Simulation summary

When 4H-C is calculated with WC, the mean atomic volume is 6 Å³/atom. Experimentally, C (Fd-3m) has a volume of 5.67 Å³/atom (diffraction).
When HfWN2 (P3m1) is calculated with PET-OMat-S (machine-learned potential), the mean atomic volume is 13 Å³/atom.
We ran rev-vdW-DF2 on rock-salt GeC (Fm-3m) and found that its N(E) within ~0.2 eV of E_F is 0.443 states/eV per atom, its average Fermi velocity is 7.014 10⁵ m/s and its relative energy vs. the Imm2 polymorph is 365.4 meV per atom.
When 2H-WSe2 (P6_3/mmc) (ε_biax = -3% in the (0001) plane) is calculated with PBE+D3(BJ) (remark: without LO-TO splitting), the highest Γ-point phonon frequency is 312 cm^-1. In experiments on unstrained WSe2 (P63/mmc), the highest zone-centre phonon is 310 cm⁻¹ (resonant Raman scattering).
We ran DFT (PBE) on CoCu2Al (P4/mmm) and found that its calculated bandgap is 0.0 eV.
We ran DFT-LDA on Sc4InN5 (R-3m) (+0.5% [11-20] uniaxial strain) and found that its mean atomic volume is 11 Å³/atom.
When Si4C3Ge (Pmm2) (pressurized to 6 GPa) is calculated with GFN1-xTB (tight binding), the N(E) within ~0.2 eV of E_F is 0.143 states/eV per atom.
We ran rev-vdW-DF2 on Pb3GeO4 (Cm) and found that its crystal density is 8.749 g/cc, its mean NN distance is 2.125 Å, its cell length a is 5.061 Å, its b-axis lattice constant is 4.921 Å, its lattice parameter c is 11.56 Å and its lattice angle β of the conventional cell is 91.25 degrees.
We ran r2SCAN meta-GGA on Ag6InBi (Pmm2) and found that its N(E) within ~0.2 eV of E_F is 0.298 states/eV per atom.
We ran PBE0@PBE on Li8S3O (Pm-3m) (+2.25% biaxial strain in the (001) plane, other dimensions held) and found that its calculated bandgap is 4.6 eV.
When face-centered cubic Cu is calculated with rSCAN, the mean atomic volume is 12 Å³/atom. As measured, it has a volume of 11.50 Å³/atom (diffraction).
We ran PW91 on Cu3TeS3Cl (R3m) (ε_biax = -2.4% in the (10-10) plane) (remark: doubtful) and found that its hole conductivity effective mass (directional harmonic mean) is 0.981 m0.
When TiCoNiAl (P4mm) is calculated with r2SCAN meta-GGA, the net spin moment is 0.3 μB per atom.
When La4LuSc3O12 (P-1) is calculated with r2SCAN meta-GGA, the distance from La to its farthest first-shell neighbor is 2.973 Å.
When TaMoN2 (P-6m2) is calculated with revPBE, the N(E) within ~0.2 eV of E_F is 0.406 states/eV per atom.
When Sn2SeS (P4/mmm) is calculated with DFT (PBEsol), the crystal density is 5.784 g/cc, the mean NN distance is 2.922 Å, the cell length a is 4.137 Å, the lattice parameter c is 5.844 Å and the average distance from the Sn site to its 6 nearest neighbors is 2.924 Å.